Calculated properties

[r2SCAN+rVV10] MgInSc₂Ni (space group Cmcm): atomic volume = 19.5 Å^3/atom
[BEEF-vdW] CdMg₇O₈ (space group P3m1): atomic volume = 12.8 Å^3/atom
[LDA+SOC] NaIrS2 (space group R-3m): calculated smallest direct gap = 0.990 eV
[PBEsol] HfV₄Mo₃ (space group P4/mmm): atomic volume = 14.7 Å^3/atom
[r²SCAN] Hf₂FeCoAl₈ (space group I4/mmm): lowest Γ-point phonon frequency excluding acoustic modes (imaginary reported as negative) = 114.8 cm^-1
[SevenNet-l3i5 (machine-learned potential)] K₅InO₂S (space group P4/mmm): elastic stiffness coefficient c44 = 12.74 GPa, polycrystalline Poisson's ratio ν (Hill average) = 0.278, longitudinal wave velocity of the polycrystalline aggregate = 4.517 km s⁻¹, polycrystalline transverse sound velocity = 2.504 km s⁻¹, Debye temperature from elastic constants = 269.2 K
[r2SCAN+D4] InGaSSe (space group R3m), -2% biaxial strain in the (0001) plane: strain energy = 7.084 meV per atom, direction-averaged in-plane stress σ_ip (positive for tension) = -2.303 GPa
[PET-OMat-S+D3(BJ) (machine-learned potential)] GaAlSb₂ (space group C2/m) (remark: without LO-TO splitting): highest Γ-point phonon frequency = 326 cm^-1
[SOGGA] ZnAgCu (space group I4mm) (remark: doubtful): Fermi velocity averaged over the Fermi surface = 12.08 10⁵ m/s
[PET-OMAD-S (machine-learned potential)] Sr4Ti3O10 (space group I4/mmm), -0.5% biaxial strain in the (001) plane: atomic volume = 12.4 Å^3/atom
[PBEsol] Ce3CrN (space group Pm-3m), on the lattice of Ce3AlN (remark: doubtful): net spin moment = 0.40 Bohr magnetons per atom
[HSE06] Sr₂ScTaO₆ (space group I4/m): calculated E_g = 5.08 eV
[PBEsol] ZnMoS₄ (space group P2/c): incompressibility = 25 GPa
[HSE06] HfTiMoPt (space group I4/mmm): incompressibility = 188 GPa
[HSEsol] KLiCdTe₂ (space group P3m1): calculated E_g = 1.62 eV
[BEEF-vdW] Hf₂PtPd (space group Amm2): atomic volume = 18.9 Å^3/atom
[TASK] CaGaAlSe2S2 (space group P21), -1.6% biaxial strain in the (010) plane: calculated E_g = 2.41 eV
[rSCAN] CsAlS₂ (space group C2/c), +2.4% uniaxial strain along [010]: calculated E_g = 3.97 eV
[PBEsol] Cu₂CdGeS₄ (space group I4̄2m): atomic volume = 19.3 Å^3/atom [observed: Cu2CdGeS4 (Pmn21): volume = 19.85 Å³/atom (diffraction)]
[PBEsol] CdBiSbTe (space group R3m) (remark: without LO-TO splitting): highest Γ-point phonon frequency = 164 cm^-1
[HSE03+SOC] Ca₂Ta₂O₇ (space group C2/m): calculated smallest direct gap = 6.134 eV
[PBEsol] K2IBr3 (space group C2/m): electron effective mass m* = 0.73 m0
[PBEsol] FrCsAgInCl₆ (space group F4̄3m): Δn (n_e − n_o) = 0.000
[MACE-MPA-0 (machine-learned potential)] ScZn₃GaO₆ (space group R3m) (remark: without LO-TO splitting): highest Γ-point phonon frequency = 598 cm^-1